1. NaCl-type HfC, pressure: 8 GPa: PBEsol average volume per atom 11.9 Å³ per atom
2. hexagonal LiO (P63/mmc): revPBE+D3 average volume per atom 8.0 Å³ per atom; vs experiment: volume 8.47 Å³/atom (diffraction)
3. L12 Pt3Sn (Pm-3m): PBEsol average volume per atom 16.1 Å³ per atom; vs experiment: volume 16.00 Å³/atom (diffraction)
4. TaSiC₂ (#115): PBE average volume per atom 12.5 Å³ per atom
5. WAlC2 (P3m1): PBEsol average volume per atom 12.5 Å³ per atom
6. B11 TiAu (P4/nmm): PET-OMat-S (machine-learned potential) average volume per atom 17.1 Å³ per atom; vs experiment: TiAu (Pm-3m): volume 17.23 Å³/atom (diffraction)
7. ε-Ti2N (P42/mnm), +2.4% biaxial strain in the (001) plane: MACE-MPA-0 (machine-learned potential) average volume per atom 12.7 Å³ per atom; vs experiment: unstrained Ti2N (P42/mnm): volume 12.37 Å³/atom (diffraction)
8. YAlN₂ (#156), pressure: 6 GPa: PET-OMAD-S (machine-learned potential) average volume per atom 13.5 Å³ per atom
9. CsCl-type PdCu, under biaxial strain of +2.4% in the (001) plane: MEAM (force field) average volume per atom 12.8 Å³ per atom; vs experiment: unstrained PdCu (Pm-3m): volume 13.34 Å³/atom (diffraction)
10. WSiC₂ (#160): MACE-MPA-0 (machine-learned potential) average volume per atom 11.5 Å³ per atom
11. CsCl-type IrAl: RPBE average volume per atom 13.9 Å³ per atom
12. CsCl-type HfRu: r2SCAN average volume per atom 16.9 Å³ per atom; vs experiment: volume 16.77 Å³/atom (diffraction)
13. ZnTe (F-43m), -1% biaxial strain in the (001) plane: PET-OMAD-S (machine-learned potential) average volume per atom 27.8 Å³ per atom; vs experiment: unstrained ZnTe (F-43m): volume 28.08 Å³/atom (diffraction)
14. Cu3Au-type Pt₃Zn: PBEsol average volume per atom 14.5 Å³ per atom; vs experiment: volume 14.75 Å³/atom (diffraction)
15. LaCuAs2 (P4/nmm): PET-OMAD-S (machine-learned potential) average volume per atom 20.3 Å³ per atom
16. InAl₂NAs₂ (#119): r2SCAN average volume per atom 19.1 Å³ per atom
17. ordered Cd₀.₅Mg₀.₅S (#156): PET-OMAD-S (machine-learned potential) average volume per atom 23.6 Å³ per atom
18. ZnAl₂O₄ spinel (#227): PET-OMat-S (machine-learned potential) average volume per atom 9.8 Å³ per atom; vs experiment: volume 9.44 Å³/atom (diffraction)
19. TaAs (P-62m): PBEsol average volume per atom 19.5 Å³ per atom
20. zinc-blende CdS (F-43m): TPSS average volume per atom 26.2 Å³ per atom; vs experiment: volume 24.81 Å³/atom (diffraction)
21. B1 SrO: PBE average volume per atom 17.6 Å³ per atom; vs experiment: volume 14.99 Å³/atom (diffraction)
22. Ga2AlN3 (I-4m2): PBEsol average volume per atom 11.1 Å³ per atom
23. B4 ZnO, under biaxial strain of -0.8% in the (0001) plane: PBEsol average volume per atom 11.7 Å³ per atom; vs experiment: unstrained ZnO (P63mc): volume 11.90 Å³/atom (293 K, diffraction)
24. berndtite (SnS₂) (#164): r2SCAN+D3(BJ) average volume per atom 23.0 Å³ per atom